Computed values

With MACE-MPA-0 (machine-learned potential), we obtain for B<sub>2</sub>Al<sub>3</sub>As<sub>3</sub>Sb<sub>2</sub> (R3m) a C44 of 28.61 GPa.
Calculations on a 2D sheet of W<sub>2</sub>MoS<sub>6</sub> with PBEsol yield a theoretical direct band gap of 1.859 eV.
With MACE-MPA-0 (machine-learned potential), we obtain for CoNiF<sub>4</sub> (Cmmm) (+3.6% biaxial strain in the (001) plane) a strain energy E<sub>s</sub> of 12.61 meV per atom and an avg. in-plane stress (+ = tension) of 4.411 GPa.
With PET-MAD-S 1.6+D3(BJ) (machine-learned potential), we obtain for HgBr<sub>2</sub> (P4<sub>2</sub>/nmc) a cell volume per atom of 32.9 Å³/atom. Experiment gives HgBr2 (Cmc21) a volume of 32.73 Å³/atom (diffraction).
Calculations on Ni<sub>5</sub>CuSe<sub>6</sub> (R-3) with PBE yield a density ρ of 7.282 g/cc, an average nearest-neighbor distance ⟨d<sub>NN</sub>⟩ of 2.496 Å, a lattice parameter a of 6.473 Å, a unit cell dimension c of 15.66 Å and an average of the 8 shortest interatomic distances from the Ni site of 2.537 Å.
Calculations on Al<sub>4</sub>P<sub>3</sub>As (Pm) (+0.75% biaxial strain in the (100) plane) with HSE06@PBE yield a theoretical direct band gap of 2.142 eV.
With PBE+D3(BJ), we obtain for Ti<sub>4</sub>S<sub>5</sub>SeTe<sub>2</sub> (P3m1) (at 2 GPa) a lattice parameter a of 3.369 Å, a unit cell dimension c of 23.83 Å, a density ρ of 4.863 g/cc and an average nearest-neighbor distance ⟨d<sub>NN</sub>⟩ of 2.479 Å.
With optB88-vdW, we obtain for Ta<sub>2</sub>O<sub>5</sub> (I4/mmm) (at 7.5 GPa) a theoretical E<sub>gap</sub> of 1.88 eV. As measured, Ta2O5 (phase not stated) has a band gap of 4.0 eV (n-type).